DFT results

rSCAN predicts that CdMgS₂ (P3m1, #156) (remark: doubtful: it includes the strain energy of another functional's geometry) has a formation energy of -1.24 eV/atom.
SevenNet-l3i5 (machine-learned potential) predicts that MoCo₂NiSi₈ (R3m, #160) has a bulk modulus of 166 GPa.
When SrRuO3 (Pnma) is measured, the ordered moment is 1.4 μB (for Ru, neutron powder diffraction). DFT-PBEsol predicts that cubic SRO (Pm3̄m, #221) has a density of states within about 0.2 eV of the Fermi level of 0.567 states/eV per atom, a spin polarisation near the Fermi level of 7.15 %, a largest spin moment on one atom of 0.796 μB and an energy relative to the Imma structure of 32.17 meV/atom.
In experiments on Sr2ZnWO6 (P21/c), a = 5.63, b = 5.606 Å (powder X-ray diffraction, on the paper's own axes). DFT-PBEsol gives monoclinic strontium zinc tungstate (-0.75% uniaxial strain along [010]) a lattice constant a of 5.622 Å, a lattice constant b of 5.565 Å, a lattice constant c of 9.718 Å, a density of 6.965 g/cm³, a mean distance to the nearest neighbour of 2.057 Å and a shortest distance from W to its first shell of neighbours of 1.924 Å.
SevenNet-0 (machine-learned potential) gives Pb₄Sn₂S₄TeSe (Amm2, #38) (-0.5% biaxial strain in the (001) plane) an energy relative to the unstrained cell of 0.156 meV/atom and a mean in-plane stress, positive in tension of -0.191 GPa.
PET-MAD-S 1.6 (machine-learned potential) gives chalcopyrite AgAlSe2 (I-42d) (+1.5% biaxial strain in the (110) plane) an energy relative to the unstrained cell of 3.018 meV/atom and a mean in-plane stress, positive in tension of 1.300 GPa.
DFT (LDA) gives BaSrZr₂O₆ (Amm2, #38) (+0.75% uniaxial strain along [010]) a hole mass (harmonic mean over directions) of 1.244 m_e.
DFT (r2SCAN) predicts that Ca₂AuN (Fm3̄m, #225) (at 2.5 GPa) has an electron effective mass of 0.16 m_e.
DFT-PBE gives MgZnO2 (P3m1) (+3.6% uniaxial strain along [0001], other dimensions held) a mean distance to the nearest neighbour of 2.017 Å, a shortest distance from Mg to its first shell of neighbours of 2.003 Å and a longest distance from Mg to its first shell of neighbours of 2.036 Å.
When unstrained SnS1.25Se0.75 (alloy, P-3m1) is measured, the optical gap is 1.71 eV (300 K, piezoreflectance). PBE0@PBE predicts that Sn₄S₅Se₃ (Cm, #8) (-1.5% biaxial strain in the (001) plane) has a calculated smallest direct gap of 1.865 eV.
DFT (r2SCAN) gives BaTaO₃ (Pm3̄m, #221) (on the lattice of BaCeO3) a mean distance to the nearest neighbour of 2.405 Å and a mean distance from the Ta site to its 6 nearest neighbours of 2.221 Å.
HSE06@PBE gives Hf₃Si₃N₈ (C2, #5) a calculated band gap of 3.06 eV.
DFT (r2SCAN) predicts that ZrSe2 (Fm-3m) has a mean Fermi velocity of 3.069 10⁵ m/s.
TPSS predicts that NaS (sodium disulfide) (P6₃/mmc, #194) has a calculated band gap of 0.00 eV.
PW91 gives a sheet of LaI₂ (lanthanum diiodide) a work function of 3.98 eV.
Experimentally, SnO (P4/nmm) has a volume of 18.13 Å³/atom (296 K, diffraction). r²SCAN+rVV10 gives alpha-tin monoxide a volume of 17.1 Å³/atom.
PBEsol+U gives Rb₂MnTe₂ (Ibam, #72) (at 4 GPa) a largest spin moment on one atom of 4.381 μB.
DFT (r2SCAN) predicts that Nb₃C₂ (P6₃/mmc, #194) has a density of states within about 0.2 eV of the Fermi level of 0.605 states/eV per atom.
DFT (LDA) gives TaSbO₅ (Pm, #6) (+1.6% biaxial strain in the (100) plane, other dimensions held) an energy relative to the unstrained cell of 9.788 meV/atom and a mean in-plane stress, positive in tension of 7.543 GPa.
DFT (r2SCAN) predicts that Hg₃Se₂Te (P6₃mc, #186) (on the lattice of Cd3Se2Te) has a calculated band gap of 0.00 eV.
PET-OMat-S (machine-learned potential) gives body-centered tetragonal zinc oxide (-2.25% uniaxial strain along [100]) a lowest optical phonon at the zone centre (negative if imaginary) of 51.31 cm⁻¹.
PET-MAD-S 1.6 (machine-learned potential) gives Hf2WTiO8 (C2/m) (+0.8% biaxial strain in the (010) plane) an energy relative to the unstrained cell of 1.263 meV/atom and a mean in-plane stress, positive in tension of 2.279 GPa.
DFT-PBEsol predicts that Pt₃NiGeSi₃ (Pm, #6) has a shortest distance from Pt to its first shell of neighbours of 2.345 Å and a longest distance from Pt to its first shell of neighbours of 2.941 Å.
PBEsol+D3(BJ) gives CdAlS2Cl (P2/m) (at 3 GPa) an electron effective mass of 0.27 m_e.
DFT (r2SCAN) predicts that InAl₂P₃ (P3m1, #156) has a shear modulus (Hill average) of 45.03 GPa, a Young's modulus (Hill average) of 114.3 GPa, an elastic constant C11 of 151.3 GPa, an elastic constant C12 of 53.09 GPa and an elastic constant C13 of 42.81 GPa.
In the lab, InN (F-43m) shows a highest zone-centre phonon of 457 cm⁻¹ (film, Raman scattering). DFT (LDA) gives zinc-blende indium nitride (-4.5% biaxial strain in the (001) plane) (remark: without LO-TO splitting) a highest zone-center phonon of 526 cm-1.
PET-OMat-S (machine-learned potential) gives GeSi₅C₆ (P3m1, #156) a volume of 10.8 Å³/atom.
DFT (LDA) predicts that CdMgSSe (Pmm2) has an elastic Debye temperature of 232.5 K.
DFT (r2SCAN) predicts that CsK₂Mn₃F₉ (P6₃/mmc, #194) has a magnetic moment of 0.00 μB/atom.
MACE-MPA-0 (machine-learned potential) predicts that Mo₆SiAs (Pm3̄, #200) has a bulk modulus of 274 GPa.
DFT (LDA) predicts that Hf₅CN₄ (R3̄m, #166) (+1.5% biaxial strain in the (0001) plane) has a volume of 11.5 Å³/atom.
PET-OMat-S (machine-learned potential) gives MgGeN₂ (magnesium germanium nitride) (P3m1, #156) (at 2 GPa) (remark: without LO-TO splitting) a highest zone-center phonon of 796 cm-1.